{"formula": "CaIn2", "sg": "P63/mmc", "case": "+1% biaxial strain in the (10-10) plane", "xc": "GGA-PBEsol", "V/N [A^3/atom]": 26.6}
{"formula": "CsCl-type MgAu", "lab value": "volume = 17.48 Å³/atom (diffraction)", "xc": "AM05", "V/N [A^3/atom]": 17.6}
{"formula": "SnSi3O8", "sg": "C2/m, no. 12", "case": "Cm ordered phase", "xc": "SevenNet-0+D3(BJ) (machine-learned potential)", "V/N [A^3/atom]": 8.9}
{"formula": "HgZnSe2", "sg": "P-4m2, no. 115", "xc": "rev-vdW-DF2", "V/N [A^3/atom]": 26.4}
{"formula": "Zn2SSe", "sg": "P-4m2", "case": "+0.8% biaxial strain in the (110) plane", "xc": "GGA-PBE", "V/N [A^3/atom]": 21.9}
{"formula": "Ba2HfZrO6", "sg": "P4/mmm, no. 123", "xc": "SevenNet-l3i5+D3(BJ) (machine-learned potential)", "V/N [A^3/atom]": 14.9}
{"formula": "kesterite-type Cu2ZnSnS4", "case": "biaxial ε_∥ = +1.6%, (001) plane", "lab value": "unstrained Cu2ZnSnS4 (I-4): volume = 20.02 Å³/atom (293 K, diffraction)", "xc": "GGA-PBEsol", "V/N [A^3/atom]": 19.7}
{"formula": "Nb3C2", "sg": "Pnma", "xc": "MACE-MPA-0 (machine-learned potential)", "V/N [A^3/atom]": 12.5}
{"formula": "In3AlN4", "sg": "Pc, no. 7", "xc": "r²SCAN", "V/N [A^3/atom]": 14.1}
{"formula": "CrTaN2", "sg": "R-3m, no. 166", "xc": "PET-OMat-S (machine-learned potential)", "V/N [A^3/atom]": 9.7}
{"formula": "IrNiGe", "sg": "Amm2, no. 38", "xc": "GGA-PBE", "V/N [A^3/atom]": 13.7}
{"formula": "Hf2TiMoSi4", "sg": "Pmmm, no. 47", "case": "under 6 GPa", "xc": "PET-OMAD-S (machine-learned potential)", "V/N [A^3/atom]": 15.0}
{"formula": "BaSrHfSnO6", "sg": "Pmmm, no. 47", "case": "uniaxially strained by +1.6% along [010]", "xc": "r²SCAN", "V/N [A^3/atom]": 14.1}
{"formula": "rock-salt MgS", "sg": "Fm-3m, no. 225", "case": "biaxial ε_∥ = +2%, (001) plane", "lab value": "unstrained MgS (Fm-3m): volume = 17.61 Å³/atom (diffraction)", "xc": "PET-OMAD-S (machine-learned potential)", "V/N [A^3/atom]": 17.9}
{"formula": "cubic perovskite RbCdF3", "xc": "SevenNet-0 (machine-learned potential)", "V/N [A^3/atom]": 18.3}
{"formula": "CoFe", "sg": "Cmmm", "case": "-1% biaxial strain in the (001) plane", "lab value": "unstrained CoFe (Pm-3m): volume = 11.66 Å³/atom (diffraction)", "xc": "EAM (force field)", "V/N [A^3/atom]": 11.2}
{"formula": "SiTe2", "sg": "Ibam, no. 72", "xc": "r2SCAN+rVV10", "V/N [A^3/atom]": 34.7}
{"formula": "TiNbO4", "sg": "P-4m2", "case": "at 1.5 GPa", "xc": "PET-OMat-S (machine-learned potential)", "V/N [A^3/atom]": 10.5}
{"formula": "K2TiF6", "sg": "P-3m1, no. 164", "lab value": "volume = 14.63 Å³/atom (diffraction)", "xc": "PET-OMat-S (machine-learned potential)", "V/N [A^3/atom]": 15.6}
{"formula": "Al2NP", "sg": "R3m, no. 160", "case": "uniaxially strained by +1.6% along [1-100]", "xc": "BLYP", "V/N [A^3/atom]": 16.3}
{"formula": "B2 PtAl", "case": "biaxial ε_∥ = -1.5%, (001) plane", "xc": "r²SCAN", "V/N [A^3/atom]": 14.4}
{"formula": "Li3ZnSn", "sg": "R3m", "case": "+1.2% uniaxial strain along [0001]", "xc": "PET-MAD-S 1.6 (machine-learned potential)", "V/N [A^3/atom]": 16.9}
{"formula": "ZrMoS4", "sg": "P-6m2, no. 187", "case": "biaxial ε_∥ = -0.8%, (0001) plane", "xc": "LDA", "V/N [A^3/atom]": 18.5}
{"formula": "Al3B5N8", "sg": "Pmm2", "case": "at 1 GPa", "xc": "rev-vdW-DF2", "V/N [A^3/atom]": 10.0}
{"formula": "B2 NiMn", "sg": "Pm-3m, no. 221", "case": "under 10 GPa", "lab value": "NiMn (Pm-3m) at ambient pressure: volume = 13.23 Å³/atom (diffraction)", "xc": "GGA-PBEsol", "V/N [A^3/atom]": 11.2}
{"formula": "ZnGa2PbO6", "sg": "P-6m2, no. 187", "xc": "SevenNet-l3i5 (machine-learned potential)", "V/N [A^3/atom]": 12.4}
{"formula": "Pb4S2SeTe", "sg": "I-4m2", "xc": "MACE-MPA-0 (machine-learned potential)", "V/N [A^3/atom]": 30.2}
{"formula": "Sn2SSe", "sg": "R-3m, no. 166", "xc": "GGA-PBEsol", "V/N [A^3/atom]": 25.0}
{"formula": "cubic double perovskite Ba2YNbO6", "case": "uniaxially strained by +1.5% along [111]", "lab value": "unstrained Ba2YNbO6 (Fm-3m): volume = 14.99 Å³/atom (diffraction)", "xc": "PET-OMat-S+D3(BJ) (machine-learned potential)", "V/N [A^3/atom]": 15.4}
{"formula": "baddeleyite (ZrO2)", "case": "biaxial ε_∥ = +0.75%, (001) plane", "lab value": "unstrained ZrO2 (P21/c): volume = 11.70 Å³/atom (diffraction)", "xc": "LDA", "V/N [A^3/atom]": 11.4}
{"formula": "NiFe", "sg": "Pm-3m, no. 221", "lab value": "NiFe (P4/mmm): volume = 11.49 Å³/atom (diffraction)", "xc": "r²SCAN", "V/N [A^3/atom]": 11.5}
{"formula": "BaCd2Sb2", "sg": "P-3m1", "xc": "vdW-DF", "V/N [A^3/atom]": 35.5}